Formula  Symmetry  Case  Method  Result  experiment
ZnAuF3  Pmmm  -  DFT-r2SCAN  computed band gap E$_{g}$ 1.15 eV  -
hexagonal CuSe  -  spin-unpolarized  r2SCAN+rVV10  mass per unit volume 6.04 g/cm3; E$_{coh}$ 3.58 eV/atom; total DOS at the Fermi energy 0.283 per eV per atom  CuSe (P63/mmc): density 5.99 g/cm³ (298 K), cohesive energy 3.12 eV per atom (heats of formation)
troilite (FeS)  -  -  r2SCAN+rVV10  atomic volume 14.8 Å³ per atom  volume 15.09 Å³/atom (diffraction)
Li$_{3}$BP$_{2}$O$_{8}$  P-1  -  an optimally tuned hybrid  computed band gap E$_{g}$ 10.53 eV  -
Ag$_{4}$CoS$_{3}$  P-1  -  r2SCAN+rVV10  net spin moment 0.00 μ_B/atom  -
Cu$_{2}$RuWO$_{6}$  P-1  -  DFT-r2SCAN  atomic volume 10.9 Å³ per atom  -
Bi$_{4}$OTe$_{3}$IF$_{3}$  R-3m  -  DFT-HSE06  computed smallest direct band-gap energy E$_{g}$,dir 2.22 eV; bandgap calculated with spin–orbit coupling (SOC) 1.23 eV  -
TiSe2  R-3c  element: Mg  r2SCAN+rVV10  theoretical specific capacity for magnesium insertion 18 mAh/g  -
MnFeB  Cmcm  -  DFT-r2SCAN  maximum atomic magnetic moment μ$_{max}$ 3.14 μB; μ_0M_s 0.00 T; absolute spin polarisation at the Fermi level 0.00 %; energy change from FM to the most stable non-FM ordering -191 meV per magnetic atom  -
AgInS$_{2}$  Pnma  -  DFT-r2SCAN  mass per unit volume 5.64 g/cm3; energy above the convex hull of competing phases 42 meV/atom; E$_{coh}$ 3.33 eV/atom  AgInS2 (chalcopyrite, I-42d): density 5 g/cm³ (X-ray)
K$_{2}$Cu$_{3}$O$_{4}$  C2/m  -  r2SCANh  computed band gap E$_{g}$ 2.01 eV  -
CoRh3O6  R-3m  -  r2SCAN+U  atomic volume 10.8 Å³ per atom  -
Y4O5  P-3m1  -  DFT-r2SCAN  atomic volume 15.2 Å³ per atom  -
CsTl$_{2}$Fe$_{3}$O$_{6}$  P321  -  r2SCAN+rVV10  net spin moment 0.00 μ_B/atom  -
LiBaSr$_{2}$Sc$_{2}$GaAs$_{2}$O$_{5}$  I-4m2  -  DFT-HSE06  computed smallest direct band-gap energy E$_{g}$,dir 1.78 eV  -
MnFeRuO$_{6}$  P312  (10-11) slab  r2SCAN+U  E$_{surf}$ 1.08 J m⁻²  -
Pt$_{2}$ZrSe$_{4}$  I4$_{1}$/a  -  r2SCAN+rVV10  net spin moment 0.00 μ_B/atom  -
Mn$_{2}$Au$_{2}$O$_{5}$  C2/m  -  r2SCAN+U  mass per unit volume 7.63 g/cm3; energy above the convex hull of competing phases 93 meV/atom  -
Na2MnSc2O5  P3m1  -  DFT-r2SCAN  atomic volume 11.8 Å³ per atom  -
CaNiMoO$_{4}$(O$_{2}$)  P-1  -  r2SCAN+U  enthalpy of formation -1.99 eV/atom  -
W3SiN5  R3m  -  DFT-r2SCAN  net spin moment 0.00 μ_B/atom  -
Mn$_{3}$WO$_{6}$  R-3  -  r2SCAN+U  net spin moment 0.00 μ_B/atom  -
MoCoSi  Cmcm  -  DFT-r2SCAN  enthalpy of formation -0.42 eV/atom  -
Zn4O2NF  I-4  -  DFT-r2SCAN  enthalpy of formation -1.29 eV/atom  -
AuNO$_{3}$  Cmcm  -  DFT-r2SCAN  net spin moment 0.00 μ_B/atom  -
Ba$_{2}$WPN$_{5}$  P2$_{1}$/m  -  DFT-r2SCAN  mass per unit volume 5.47 g/cm3; energy above the convex hull of competing phases 8 meV/atom; E$_{coh}$ 5.38 eV/atom  -
TaW$_{2}$Ge  C2/m  -  DFT-r2SCAN  atomic volume 16.2 Å³ per atom  -
WCr$_{3}$Pt$_{4}$  C2/m  -  DFT-r2SCAN  bulk elastic modulus 196 GPa  -
AuPS$_{4}$  P-1  -  rev-vdW-DF2  computed band gap E$_{g}$ 0.90 eV  -
NiO8RuSr4  #65  -  DFT-r2SCAN  computed band gap E$_{g}$ 0.00 eV  -
Lu2ZrO5  Cmcm  -  PET-MAD, harmonic, on a structure that the potential relaxed and DFT didn't  lowest Γ-point optical phonon frequency from a machine-learned potential (negative if imaginary) 80 cm⁻¹; MLIP highest zone-center phonon frequency without the non-analytical correction 698 cm⁻¹; minimum phonon frequency over cell-doubling q-points with a machine-learned interatomic potential (negative values denote imaginary frequencies) 37 cm⁻¹; MLIP minimum phonon frequency ω$_{min}$ (negative if imaginary, otherwise 0) 0 cm⁻¹; highest phonon wavenumber calculated with a machine-learning force field 727 cm⁻¹; mean phonon frequency ⟨ω⟩ (MLIP) 323 cm⁻¹  -
BaV6O16  P-1  -  r2SCAN+U  net spin moment 0.00 μ_B/atom  -